compound & symmetry & functional & remark & calculated band gap [eV] & measured \\
\hline
K₃O₄V & Cmc2₁, orthorhombic & r2SCAN meta-GGA & - & 4.44 & - \\
Cl₆CrK₂Na & Fm-3m, cubic & r2SCAN+U+rVV10 & - & 2.84 & - \\
BeGeN2 & P41212 & DD-r2SCANH with spin-orbit coupling & - & 5.66 & BeGeN2 (Pmc21): band gap 4.9 eV (powder, diffuse reflectance) \\
As₃BaLi₂Mn₂ & Cmc2₁, orthorhombic & r2SCAN meta-GGA & - & 0.00 & - \\
LuO₆SnTa & P2₁/c, monoclinic & r2SCAN meta-GGA & - & 3.67 & - \\
Br₃RbTl & Fm-3m, cubic & HSEsol & - & 0.84 & - \\
Ba₂Fe₂LiN₃ & C2/c, monoclinic & r2SCAN meta-GGA & - & 0.71 & - \\
Ag6V2F9 & P3 & r2SCAN+rVV10 & - & 0.00 & - \\
MgNi₂Sn & Fm-3m, cubic & DFT (PBEsol) & - & 0.00 & - \\
FeAsO4 & I41md & r2SCANh & - & 1.74 & - \\
I₂LaNSr & C2/m, monoclinic & an optimally tuned hybrid with spin-orbit coupling & - & 3.30 & - \\
Ag₂BaGeS₄ & I-42m, tetragonal & HSE06 hybrid DFT & - & 1.66 & band gap 2.02 eV (powder, UV-Vis-NIR diffuse reflectance) \\
LiNaRb₂Te₂ & P4/nmm, tetragonal & HSE06 hybrid DFT & - & 2.92 & - \\
Ar₂K₂PtS₂ & Cmmm, orthorhombic & HSE06 hybrid DFT & - & 1.91 & - \\
OV₄Zn₂ & P4/mmm, tetragonal & HSE06 hybrid DFT & - & 0.00 & - \\
MnO₆Sm₂Ti & P2₁/c, monoclinic & HSE06 hybrid DFT & 4f levels left out & 3.24 & - \\